Calculated properties

SrTiO3 (P4mm) by GGA-PBEsol → volume 11.8 Å3/atom [measured: SrTiO3 (Pm-3m): volume 11.91 Å³/atom (diffraction)]
PtNbSe2Te2 (P3m1) by GGA-PBEsol → electronic density of states near the Fermi level (within about 0.2 eV) 0.553 states/eV per atom
TaNbHfN3 (Amm2, orthorhombic) by SevenNet-0 (machine-learned potential) → modulus of rigidity (Hill average) 138.2 GPa, isotropic Young's modulus in the Voigt–Reuss–Hill (VRH) scheme 358.1 GPa, Hill-averaged Poisson ratio 0.296, polycrystalline longitudinal sound velocity 6.289 km/s, shear sound speed (polycrystalline) 3.386 km/s, Debye temperature from elastic constants 500.7 K
W3MoGeSi7 (Cm, monoclinic), +1.2% biaxial strain in the (001) plane by PET-MAD-S 1.6 (machine-learned potential) → energy relative to the unstrained structure 5.420 meV atom⁻¹, mean in-plane stress (negative in compression) 5.225 GPa
Ge2Sb2S5 (Cm, monoclinic) by HSE06@PBE → calculated band gap 0.49 eV
Ag3Cu2NiSn2 (Amm2, orthorhombic), -2.25% biaxial strain in the (010) plane, other dimensions held by RPBE → electronic density of states near the Fermi level (within about 0.2 eV) 0.394 states/eV per atom
WVO4 (Cmmm, orthorhombic) by LAK (remark: doubtful: it includes the strain energy of another functional's geometry) → ΔEf -2.50 eV/atom
Co2OS (P-6m2, hexagonal), at 2.5 GPa by BLYP → volume 10.9 Å3/atom